DFT results

1. O4PdSe in C2/c, No. 15: r2SCAN average volume per atom 15 A^3/atom
2. CoRuP in Pnma: PBEsol calculated density 9.38 g cm⁻³, density of states at the Fermi level 1.12 per eV per atom
3. RhIr2Pt2 in I4/mmm: r2SCAN formation energy per atom 0.0 eV atom⁻¹
4. KPZn in P-6m2, No. 187: r2SCAN calculated density 3.09 g cm⁻³, decomposition energy (negative if stable) 7 meV atom⁻¹, E_coh 2.49 eV atom⁻¹
5. BrLaO in P4/nmm, No. 129: r2SCAN theoretical bandgap energy 4.3 eV; vs observed: band gap = 5.35 eV (powder, diffuse reflectance)
6. Pd/Pd(100) at 385 K and 0.5 ML/s: VASP (PBE) activation energy for terrace diffusion 0.737 eV, step-down barrier E_down 0.901 eV, log10 of the number of islands per cm² 13.05, share of the seed surface remaining bare after 1 ML of growth 29.5 %, fraction of atoms incorporated into the seed layer by exchange 0.0 %
7. PdSn3 in Cmce, No. 64, (100) slab: r2SCAN+rVV10 surface energy per unit area 0.6 J m-2
8. 3C-SiC in F-43m, (110) surface: r2SCAN+rVV10 surface energy per unit area 3.4 J m-2; vs observed: SiC (hexagonal, P63mc): mean surface energy = 3 J/m²
9. Cl3LiMg in P-31m, No. 162, (0001) slab: r2SCAN+rVV10 ionization potential (IP) 7.3 eV
10. ScTi in P4/mmm, No. 123: r2SCAN total magnetic moment per atom 0.0 Bohr magnetons per atom
11. CuInSe2, doped with 10^20.3 cm⁻³ Zn, grown at 950 °C with anion share 0.8 and copper share 1: VASP (PBEsol) (remark: in holes, at the solubility limit) log₁₀(doping limit/cm⁻³) 20.97
12. Br6HfNa2 in R-3, No. 148: r2SCAN+rVV10 formation energy per atom -1.7 eV atom⁻¹
13. Ti2HgN in P63/mmc, (0001) surface: r2SCAN surface energy per unit area 1.8 J m-2
14. +0.6% strained GaP with Zn doping of 1 × 10¹⁶ cm⁻³: VASP (r2SCAN) (remark: the next with an even envelope) energy separation to the next level 34.9 meV
15. kotulskite (PdTe) in P63/mmc, (10-10) surface, sites: 1: RPA, on RPBE's structures E_ads(H) from the RPA 0.31 eV
16. Cd-MOF-74 with Ni substituted at 3 of the six metal sites and H on the linker rings: our DFT code (rVV10) BE of PH3 88.3 kJ/mol, calculated density 1.31 g cm⁻³, largest included sphere D_i 11.6 angstrom, D_f 11 angstrom
17. NaCl-type BaTe: r2SCAN+rVV10 calculated density 5.10 g cm⁻³, decomposition energy (negative if stable) -314 meV atom⁻¹, E_coh 4.48 eV atom⁻¹; vs observed: density = 5.13 g/cm³ (298 K), cohesive energy = 707 kJ/mol (heats of formation)
18. InO4Sb in P21/c, No. 14, (011) slab: band alignment in G0W0 (on r2SCAN's bands) E_vac − E_VBM (G0W0, lowest-energy surface) 9.26 eV, electron affinity from one-shot GW 6.04 eV
19. SiAs2 in Pbam: HSE06+D3 total magnetic moment per atom 0.0 Bohr magnetons per atom
20. LaScSi in I4/mmm, No. 139, (001) slab: r2SCAN vacuum work function 2.3 eV
21. NdO2Rb in R-3m, No. 166, fluorine at the oxygen position: a hydrogen-like model (on r2SCAN's band mass) (remark: 4f levels left out) distance of the deepest charge transition level from the closer band edge, calculated with HSE06 0.02 eV, donor ionization energy (HSE06) 0.02 eV
22. 550 °C-annealed WSe2 with a WS2 content of 30% and tantalum doping of 10^20.7 cm⁻³ (growth conditions: 1100 °C, anion share 0.7, 10^−4 bar hydrogen): VASP (PBEsol with hybrid band edges) (remark: hydrogen from H2 or its compound with the anion, whichever gives it the lower chemical potential) log₁₀ of the hole density in cm⁻³ 20.70, solid solubility as log10(atoms/cm³) 20.75, chemical potential excess over saturation -0.0322 eV
23. CsH in Cmcm, No. 63: r2SCAN+rVV10 calculated density 3.95 g cm⁻³, decomposition energy (negative if stable) 16 meV atom⁻¹, E_coh 1.84 eV atom⁻¹; vs observed: CsH (Fm-3m): cohesive energy = 1.78 eV per atom; CsH (rock salt, Fm-3m): density = 3.42 g/cm³ (direct determination)
24. AlBeC2Sc in P2/m, No. 10, (201) slab: r2SCAN surface energy per unit area 1.5 J m-2
25. LaPd2Si in Pnma, No. 62: r2SCAN calculated density 8.21 g cm⁻³, decomposition energy (negative if stable) 17 meV atom⁻¹, E_coh 5.14 eV atom⁻¹, density of states at the Fermi level 0.39 per eV per atom
26. La2NiO6Zn in R-3, No. 148: r2SCAN+U total magnetic moment per atom 0.0 Bohr magnetons per atom
27. perovskite H3KMg: r2SCAN total magnetic moment per atom 0.0 Bohr magnetons per atom
28. Be3Fe in Pm-3m, No. 221, (211) slab: PBE surface energy per unit area 2.6 J m-2
29. NdZnGa in P63mc: r2SCAN (remark: 4f levels left out) theoretical bandgap energy 0.0 eV
30. PaC in P4/mmm: r2SCAN+rVV10 total magnetic moment per atom 0.0 Bohr magnetons per atom
31. Ba2MgPoO6 in Fm-3m: HSE06 theoretical E_g^dir 2.08 eV
32. Ge4Mg3O18TeZn4 in P3, No. 143: PBEsol average volume per atom 10 A^3/atom